We ran HSE06@PBE on an atomically thin sheet of ZrPCl in P3m1 (2-layer-thick film) (remark: doubtful) and found that its E_vac − E_CBM is 3.34 eV.

When a (10-10)-oriented film of Li3LaBi2 (around 12 Å in thickness) is calculated with PBEsol, the E_vac − E_CBM is 3.71 eV.

We ran rVV10 on an atomically thin sheet of PtS2 in P-3m1 (4-layer-thick film) and found that its E_vac − E_CBM is 5.04 eV.

When an atomically thin sheet of InBr in Cmcm (3-layer-thick film) is calculated with rev-vdW-DF2, the E_vac − E_CBM is 3.34 eV.

Experiment gives InSe (layered, R3m) an electron affinity of 4.45 eV (few layers). When an atomically thin sheet of beta-InSe in P6_3/mmc (2-layer-thick film) is calculated with HSE06@PBE, the E_vac − E_CBM is 4.32 eV.

When Li2LuCl5(100) surface in I4/m (t_film = 8.1 Å) is calculated with PBE, the E_vac − E_CBM is 3.83 eV.

We ran r2SCAN on the (11-20) surface of Al2AsBi in R3m (8.5 Å film) and found that its E_vac − E_CBM is 4.00 eV.

We ran PBE on the (0001) surface of 4H-Ge in P63/mmc (6.7 Å film, hydrogen-capped) and found that its E_vac − E_CBM is 4.07 eV.

Experimentally, the (110) surface of InP (F-43m) has an electron affinity of 4.38 eV (single crystal, (110) face, photoelectric threshold minus gap). We ran HSE06@PBE on the (110) surface of zinc-blende InP in F-43m (8.4 Å film) and found that its E_vac − E_CBM is 3.84 eV.

When SnO (P4/nmm) is measured, the electron affinity is 3.8 eV (printed film about 4 nm thick, UPS). We ran optB86b-vdW on an atomically thin sheet of alpha-SnO (2-layer-thick film) and found that its E_vac − E_CBM is 3.63 eV.

When the (11-20) surface of Cd2Be2S3Te in P3m1 (5.9 Å film) is calculated with PBEsol, the E_vac − E_CBM is 3.72 eV.

When ZnCdO2(110) surface in P4/mmm (t_film = 4.5 Å) is calculated with r2SCAN, the E_vac − E_CBM is 4.32 eV.

When TiSiO4(110) surface in Imm2 (t_film = 14.6 Å) is calculated with LAK, the E_vac − E_CBM is 5.52 eV.

We ran SCAN on Cd3S2Se(010) surface in Imm2 (t_film = 12.6 Å) and found that its E_vac − E_CBM is 4.44 eV.

We ran PBEsol on Ga3AlAs2P2(010) surface in Cm (t_film = 7.9 Å) and found that its E_vac − E_CBM is 4.22 eV.

Measurements on Lu2O3 (Ia-3) find an electron affinity of 2 eV. When A-type Lu2O3(0001) surface (t_film = 11.4 Å) is calculated with vdW-DF-C09, the E_vac − E_CBM is 2.91 eV.